Calculations on substitutional Ca on the Ba site (CaBa) in Ba2ZrRuO6 (barium zirconium ruthenium oxide) (space group P4/mmm, no. 123) (1 in 8) with DFT-PBEsol yield an average DOS within approximately ±0.4 eV of the Fermi level of 0.382 states/eV per atom, a spin polarization around the Fermi energy of -4.04 %, a net spin magnetisation per cell of 4.585 μB and a largest local magnetic moment (spin contribution) of 0.606 μB.
With DFT-PBEsol, we obtain for TiNbSi4 (titanium niobium silicide) (space group Pmma, no. 51) a ΔH_f of -0.6 eV/atom.
With WC, we obtain for Cd4SeS2Te (space group Pm, no. 6) a ΔH_f of -0.5 eV/atom.
Calculations on the (11-20) facet of rhombohedral cesium germanium bromide (12.0 Å film) with PBE0@PBE yield a VBM depth below vacuum of 6.5 eV.
Calculations on substitutional Ti on the In site (TiIn) (next to 4 As) in In2GaPAs2 (space group Imm2, no. 44) (1 in 10) with MACE-MPA-0 (machine-learned potential) yield a substitutional energy of 0.2 eV.
With DFT-r2SCAN, we obtain for Ba3SrCa2Mo2O12 (space group P-4m2) a density ρ of 5.460 g cm⁻³, a nearest-neighbor distance averaged over all atoms of 2.158 Å, an a-axis lattice constant of 5.918 Å, a c-axis length of 8.367 Å, an average bond length from Ba to its 12 closest atoms of 2.970 Å and an average bond length from Sr to its 12 closest atoms of 2.945 Å.
Calculations on a nanosheet of ScSbTe3 (space group P2/m, no. 10) (2 layers) with DFT (LDA) yield a VBM depth below vacuum of 5.4 eV.
With DFT-PBE, we obtain for a neutral vacancy on the Te sublattice (VTe) (3-fold site) in a sheet of Sb2SSeTe (20-atom cell, from the pure elements) a formation energy of 1.1 eV.
With HSEsol, we obtain for ScGaAl2O6 (scandium gallium aluminum oxide) (space group Pm, no. 6) a theoretical energy band gap of 5.1 eV.
With DFT-PBEsol, we obtain for the (100) facet of orthorhombic calcium titanate (5.4 Å film) an E_vac − E_CBM of 3.2 eV.
With HSE06@PBE, we obtain for a neutral vacancy on the Te sublattice (VTe) (site 3 of 6) in CdZn5Te6 (cadmium zinc telluride) (space group P1, no. 1) (24-atom cell) a theoretical width of the largest electronic gap close to E_F of 1.867 eV and a theoretical ε(lowest unoccupied) − ε(highest occupied) of 1.867 eV.
With DFT-PBEsol, we obtain for a neutral vacancy on the Al sublattice (VAl) in MoAlB MAB phase (30-atom cell) an average DOS within approximately ±0.4 eV of the Fermi level of 0.245 states/eV per atom.
With DFT-PBEsol, we obtain for ordered PtGe0.125Si0.875 (space group Pm, no. 6) an average DOS within approximately ±0.4 eV of the Fermi level of 0.258 states/eV per atom.
With DFT-PBEsol, we obtain for TaNbC2 (space group P4/mmm) an average DOS within approximately ±0.2 eV of the Fermi level of 0.335 states/eV per atom, a mean Fermi velocity ⟨v_F⟩ of 8.674 10⁵ m/s, a Hill-averaged shear modulus G_H of 242.7 GPa, a VRH Young's modulus of 586.1 GPa, an elastic tensor component C11 of 638.2 GPa and an elastic tensor component C12 of 249.8 GPa.
Calculations on Fe2CoNi (space group Cmcm) with DFT-PBEsol yield a ΔH_f of 0.0 eV/atom.
Calculations on a neutral Zr-on-Nb antisite (ZrNb) in HfZrNbS6 (hafnium zirconium niobium sulfide) (space group P3m1, no. 156) (36-atom cell) with PBE+D3(BJ) yield an average DOS within approximately ±0.4 eV of the Fermi level of 0.232 states/eV per atom.
With PET-OMAD-S (machine-learned potential), we obtain for the Ir-Sn compound IrSn2 (space group Fm-3m, no. 225) a ΔH_f of -0.3 eV/atom.
Calculations on the (110) facet of Hf2CN (space group P4/mmm, no. 123) (4.5 Å film) with DFT-PBEsol yield a nearest-neighbor distance averaged over all atoms of 2.208 Å, a film thickness t from the outermost nuclear positions of 2.374 Å and a shortest interatomic distance of 2.170 Å.
When Nb3Au2 (I4/mmm) is measured, a = 3.38, c = 15.18 Å (diffraction). With DFT-PBEsol, we obtain for the Nb-Au compound Nb3Au2 (space group I4/mmm, no. 139) an a-axis lattice constant of 3.371 Å, a c-axis length of 15.15 Å, a density ρ of 12.98 g cm⁻³, a nearest-neighbor distance averaged over all atoms of 2.821 Å and a shortest interatomic distance of 2.819 Å.
As measured, InAs (F-43m) has a volume of 27.79 Å³/atom (diffraction). With DFT-PBE, we obtain for rock salt indium arsenide (space group Fm-3m, no. 225) a cell volume per atom of 24 A^3/atom.
With RPBE, we obtain for substitutional Bi on the Ti site (BiTi) (site 2 of 2) in HfWTi2O8 (hafnium tungsten titanium oxide) (space group Cmm2, no. 35) (1 in 4) (remark: doubtful) an average DOS within approximately ±0.4 eV of the Fermi level of 0.359 states/eV per atom.
With DFT-PBE, we obtain for a nanosheet of NbO2 (niobium dioxide) (space group P6_3/mmc, no. 194) (1 layer) (remark: doubtful: it includes the strain energy of another functional's geometry) a ΔH_f of -2.2 eV/atom.
With DFT-PBEsol, we obtain for the (100) facet of TiNbO4 (titanium niobium oxide) (space group I-4m2, no. 119) (7.8 Å film) an average DOS within approximately ±0.2 eV of the Fermi level of 0.178 states/eV per atom.
With DFT-PBE, we obtain for the V-Mo-Ni compound VMoNi4 (space group C2/m, no. 12) (remark: without LO-TO splitting) a highest optical phonon frequency at Γ of 281 cm⁻¹.